r2SCAN+rVV10 gives TcSi₇Se₈S₇F in P1, #1 an E_f of -0.62 eV/atom.
Measurements on La3InS6 (P21212) find a density of 5.1 g/cm³ (La3InS6 type, single crystal, X-ray density). DFT-r2SCAN predicts that La3InS6 in P21212 has a density of 4.93 g/cc, an energy relative to competing phases of -8 meV/atom and a cohesive energy of the solid of 5.29 eV/atom.
DFT-r2SCAN gives a neutral O vacancy in La2HfRuO6 in P21/c a change in total cell magnetization due to one vacancy of 0.00 Bohr magnetons.
DFT-HSE06 predicts that Ag₂HgSiTe₂Se₂ in C2, #5 has a theoretical Eg of 1.01 eV.
evGW0 from r2SCAN predicts that Hf₂TiO₆ in P2₁/c, #14 has a minimum vertical QP gap in eigenvalue-only self-consistent GW with fixed W (evGW0) of 5.64 eV.
r2SCAN+rVV10 gives GdIn16VAs6Se36 in P1 a modulus of rigidity of 12 GPa and a tensile modulus of 32 GPa.
RPBE predicts that a (11-2) slab of Ti₂Ir₂PtZn in C2/m, #12 has a CO adsorption energy (RPBE) of -1.58 eV.
Measurements on As2S3 (P21/c) find a volume of 23.14 Å³/atom (diffraction). r2SCAN+rVV10 predicts that orpiment (As₂S₃) has a V/N of 23.6 Å³/atom.
HSEsol predicts that K₇La₅H₂O₁₀ in C2/m, #12 has a theoretical Eg of 3.93 eV.
DFT-r2SCAN gives a (001) slab of MgTiPt₂ in Pmmn, #59 a surface energy of 1.44 J/m^2.
DFT-r2SCAN gives YPt6O8 in Pm-3 a magnetic moment of 0.00 Bohr magnetons per atom.
DFT-r2SCAN gives Fe₇AlB₆ in P-1, #2 a bulk modulus K of 230 GPa.